| Crystal | Space group | Method | Remark | Formation energy per atom [eV/atom] | measured |
|---|---|---|---|---|---|
| ordered Zr₀.₅Ti₀.₅Ge | Pmma | GGA-PBE | - | -0.52 | - |
| PtIrNiAl | R3m | GGA-PBE | - | -0.27 | - |
| lanthanum tantalate | P4̄m2 | GGA-PBEsol | - | -2.98 | - |
| Ge3Hf3N8 | Imm2 | optB88-vdW | - | -0.97 | - |
| LaPO4 | I41/amd | GGA-PBE | doubtful: it includes the strain energy of another functional's geometry | -2.90 | LaPO4 (monoclinic, P21/c): formation enthalpy = -1912.5 kJ/mol (298 K) |
| TaWMoSi₆ | Cm | GGA-PBEsol | - | -0.51 | - |
| ordered NbS₁.₅Se₀.₅ | P3m1 | LDA | doubtful: it includes the strain energy of another functional's geometry | -1.14 | - |
| Sr₃SiSe | P3m1 | r²SCAN | - | -0.93 | - |
| CdZn₅S₅Se | P3m1 | PBE+D3 | - | -0.87 | - |
| MnNi₂Au | Pmm2 | GGA-PBE | - | 0.00 | - |
| InSbSe₂Te | R3m | LDA | - | -0.34 | - |
| FePtB₂ | I4̄m2 | LDA | doubtful: it includes the strain energy of another functional's geometry | -0.14 | - |
| LiTa3O8 | Pmmn | GGA-PBEsol | - | -2.79 | - |
| Li₃EuPt₃Ni₅ | R3m | PBE+U | - | -0.24 | - |
| PdSn₄ | Ccce | r²SCAN | - | -0.15 | formation enthalpy = -135 kJ/mol |
| NbCoNi₂Al₂ | Amm2 | GGA-PBEsol | - | -0.42 | - |
| Hg₄BeTe₅ | Imm2 | LDA | - | -0.16 | - |
| Ga₂B₂N₃P | Pmm2 | GGA-PBE | doubtful: it includes the strain energy of another functional's geometry | 0.14 | - |
| GaAl₃B₂N₆ | P3m1 | PET-MAD-S 1.6 (machine-learned potential) | - | -1.08 | - |
| Zn8S2Se3Te3 | Pm | GGA-PBE | - | -0.59 | - |
| Sr₃HfSn₂O₉ | P4/mmm | SevenNet-0 (machine-learned potential) | - | -2.62 | - |
| SnGeS2 | P4mm | rev-vdW-DF2 | - | -0.32 | - |
| RuNbO₄ | Cmmm | SCAN | doubtful: it includes the strain energy of another functional's geometry | -2.00 | - |
| Pb₃C₂Ge | Cm | PET-OMat-S (machine-learned potential) | - | 1.13 | - |